GaAlAsSb (Pmc21), -0.5% biaxial strain in the (100) plane; SCAN0; calculated lowest direct band-gap energy E_dir 1.655 eV; strain-induced change in total energy 0.866 meV atom⁻¹; mean in-plane normal stress in the tension-positive convention -0.738 GPa
CdHg2Zn2S5 (R3m), on the lattice of MgHg2Zn2S5; PBEsol; calculated lowest direct band-gap energy E_dir 0.494 eV
alpha-AgGaO2, under 10 GPa; M06-SX; calculated lowest direct band-gap energy E_dir 4.247 eV; vs experiment: AgGaO2 (β, cristobalite structure, Pna21) at ambient pressure: band gap = 2.18 eV
Zn7Se3Te4 (R3m, no. 160); HISS; calculated lowest direct band-gap energy E_dir 1.819 eV
Li2CdSiSe2STe (Cm, no. 8), (001)-plane biaxial strain: +0.8%; DD-r²SCANH; calculated lowest direct band-gap energy E_dir 3.250 eV
Hf2N2S (Immm), -1.2% uniaxial strain along [010]; HSE06; calculated lowest direct band-gap energy E_dir 3.210 eV
SiO2 (Ibam, no. 72), (010)-plane biaxial strain: -2.4%; r2SCAN; calculated lowest direct band-gap energy E_dir 6.626 eV; vs experiment: unstrained SiO2 (P42/mnm): optical gap = 8.75 eV (single crystal, 290 K, optical absorption threshold)
Sc4S2TeSeH4 (C2/m, no. 12); HSE06; calculated lowest direct band-gap energy E_dir 1.716 eV
CrAl4 (Im-3m, no. 229); HISS; calculated lowest direct band-gap energy E_dir 0.322 eV
MgTiF6 (Fm-3m, no. 225); HSE06; calculated lowest direct band-gap energy E_dir 6.936 eV
Zn2GeO4 (I-42m, no. 121); OFR2; calculated lowest direct band-gap energy E_dir 2.088 eV; vs experiment: Zn2GeO4 (R-3): band gap = 4.68 eV
Hg2Zn6S5Se3 (P3m1); HSE06; calculated lowest direct band-gap energy E_dir 0.883 eV; m_h* (harmonic average over directions) 0.356 m0